zinc indium telluride (ZnIn2Te4) (I-4, No. 82) was studied in HSE06+D3, where its volume equals 31.9 Å³ per atom. CsYCdSe3 (Cmcm) was studied in r2SCAN0, where its volume equals 32.0 Å³ per atom. When it is measured, the volume is 30.91 Å³/atom (153 K, diffraction). Within r2SCAN, at 300 K with vibrations, rock-salt VN (Fm-3m) is found to have a volume of 9.0 Å³ per atom. Measurements on it find a volume of 8.82 Å³/atom (293 K, diffraction). Within r2SCAN meta-GGA, thortveitite-type manganous pyrophosphate (C2/m, No. 12) is found to have a volume of 11.5 Å³ per atom. In experiments on it, the volume is 11.45 Å³/atom (diffraction). rock-salt thorium nitride (Fm-3m, No. 225) was studied in r2SCANh, where its volume equals 17.2 Å³ per atom. Experiment gives it a volume of 17.07 Å³/atom (diffraction). NiAs-type PtSn (P63/mmc) was studied in MACE-MPA-0 (a learned potential that was trained on PBE), at its own relaxed structure and not DFT's, where its volume equals 20.9 Å³ per atom. Experimentally, PtSn (P63/mmc) has a volume of 19.91 Å³/atom (diffraction). Within HSEsol, PbO-type iron monotelluride is found to have a volume of 26.4 Å³ per atom. In the lab, FeTe (P63/mmc) shows a volume of 17.67 Å³/atom (diffraction). face-centered cubic palladium was studied in BLYP, where its volume equals 16.4 Å³ per atom. In experiments on Pd (Fm-3m), the volume is 14.75 Å³/atom (diffraction). KY(TeO3)2 (Pnma, No. 62) was studied in BLYP, where its volume equals 19.9 Å³ per atom. In the lab, it shows a volume of 17.39 Å³/atom (298 K, diffraction). manganese tetraboride (MnB4) (P2_1/c, No. 14) was studied in DFT-LDA, where its volume equals 6.9 Å³ per atom. When MnB4 (C2/m) is measured, the volume is 7.33 Å³/atom (diffraction). Within optB88-vdW, RbSn2Br5 (I4/mcm, No. 140) is found to have a volume of 32.1 Å³ per atom. TmAu3 (Pmmn) was studied in MACE-MPA-0 (a learned potential that was trained on PBE), at its own relaxed structure and not DFT's, where its volume equals 19.7 Å³ per atom. In experiments on TmAu3 (Pmmn), the volume is 18.83 Å³/atom (diffraction). Y5Sn3 (P6_3/mcm, No. 193) was studied in PET-OMat (a learned potential that was trained on PBE), at its own relaxed structure and not DFT's, where its volume equals 28.6 Å³ per atom. In experiments on it, the volume is 28.03 Å³/atom (diffraction). Within r2SCAN+D3, α-BaZn2As2 (Pnma) is found to have a volume of 22.7 Å³ per atom. Experimentally, BaZn2As2 (Pnma) has a volume of 23.19 Å³/atom (diffraction). diantimony pentoxide (Sb2O5) (C2/c, No. 15) was studied in HSE06+D3, where its volume equals 11.2 Å³ per atom. When it is measured, the volume is 11.37 Å³/atom (diffraction). Mn5Si3-type Zr5Si3 (P63/mcm) was studied in optB86b-vdW, where its volume equals 19.1 Å³ per atom. Experimentally, it has a volume of 18.71 Å³/atom (diffraction). Nb5Ga3 (I4/mcm, No. 140) was studied in rev-vdW-DF2, where its volume equals 16.8 Å³ per atom. In the lab, Nb5Ga3 (I4/mcm) shows a volume of 16.78 Å³/atom (diffraction). Within r2SCANh, LiGaSe2 (Pna21) is found to have a volume of 23.4 Å³ per atom. As measured, it has a volume of 22.98 Å³/atom (diffraction). Li2PbGeS4 (I-42m, No. 121) was studied in optB86b-vdW, where its volume equals 20.8 Å³ per atom. Within MS2, α-magnesium dihydride is found to have a volume of 9.9 Å³ per atom. Measurements on MgH2 (P42/mnm) find a volume of 10.27 Å³/atom (diffraction). half-Heusler TiCoSn was studied in DFT (PBEsol), where its volume equals 16.9 Å³ per atom. In the lab, it shows a volume of 18.08 Å³/atom (diffraction). Within PET-OMATPES (a learned potential that was trained on r2SCAN), at its own relaxed structure and not DFT's, half-Heusler MnPtSn (F-43m) is found to have a volume of 20.0 Å³ per atom. When it is measured, the volume is 20.48 Å³/atom (diffraction). Cs (Im-3m) was studied in revPBE, where its volume equals 129.4 Å³ per atom. Measurements on Cs (Im-3m) find a volume of 110.45 Å³/atom (5 K, diffraction). thallium gallium ditelluride (TlGaTe2) (I4/mcm, No. 140) was studied in r2SCAN meta-GGA, where its volume equals 31.8 Å³ per atom. Experiment gives TlGaTe2 (I4/mcm) a volume of 30.48 Å³/atom (diffraction). Within LAK, cubic cadmium(II) selenide (F-43m, No. 216) is found to have a volume of 30.2 Å³ per atom. When CdSe (P63mc) is measured, the volume is 28.05 Å³/atom (diffraction). Within PET-OMATPES (a learned potential that was trained on r2SCAN), at its own relaxed structure and not DFT's, D024 HfPd3 (P6_3/mmc, No. 194) is found to have a volume of 15.8 Å³ per atom. When it is measured, the volume is 15.57 Å³/atom (diffraction). Within DFT (PBE), BaCuTeF (P4/nmm, No. 129) is found to have a volume of 23.4 Å³ per atom. Within HSE06 hybrid DFT, CaSiN2 (Pbca) is found to have a volume of 12.0 Å³ per atom. When CaSiN2 (Pbca) is measured, the volume is 12.11 Å³/atom (150 K, diffraction). 1T-tin(IV) selenide (P-3m1, No. 164) was studied in HSE06 hybrid DFT, where its volume equals 29.3 Å³ per atom. As measured, it has a volume of 25.64 Å³/atom (diffraction). Within revPBE, La4InSbS9 (P4_12_12, No. 92) is found to have a volume of 26.4 Å³ per atom. In experiments on it, the volume is 24.90 Å³/atom (293 K, diffraction). BaV2O6·H2O (P2_12_12_1, No. 19) was studied in LAK, where its volume equals 13.7 Å³ per atom. vanadium aluminium carbide MAX phase (P6_3/mmc, No. 194) was studied in DFT-LDA, where its volume equals 11.4 Å³ per atom.